ordered GaTe0.5Se0.5 (space group #156) | r2SCAN+D3(BJ) | volume 27.3 Å3/atom
YRh4Si6 (space group I-42m) | hybrid DFT (HSE06) (remark: doubtful: it includes the strain energy of another functional's geometry) | E_form -0.88 eV per atom
C26H10N4S4 (space group #2) | HISS+SOC | calculated band-gap energy 1.01 eV
K2CeF6 (space group P-62m) | HSE06+BSE (remark: doubtful) | binding energy of the lowest zero-momentum exciton 2.632 eV | E_X (lowest bright state) 2.000 eV
VSn2TaO8 (space group #71) | DFT (r2SCAN) | net magnetic moment μ 0.17 μB/atom
K2N2F (space group C2/m) | MS1 | density of electronic states g(E) within roughly 0.2 eV on either side of the Fermi level 0.484 states/eV per atom
BiVCl6 (space group #148), uniaxial strain ε = -2% along [0001] | DFT-PBEsol | net magnetic moment μ 0.25 μB/atom
VGaF3 (space group Pm-3m), +1% biaxial strain in the (001) plane | DFT (r2SCAN) | volume 14.2 Å3/atom
cubic caesium lead chloride (space group #221), uniaxial strain ε = +1% along [110] | DFT-PBEsol | volume 35.6 Å3/atom [expt.: unstrained CsPbCl3 (Pm-3m): volume 35.22 Å³/atom (diffraction)]
C22H14N2O2S (space group #15) | rVV10 (remark: doubtful) | electron band mass 3.98 m_e
CdMnAu2 (space group #225) | r2SCAN+SOC | calculated band-gap energy 0.00 eV
CaBi2O6 (space group P-31m) | LAK | calculated band-gap energy 1.33 eV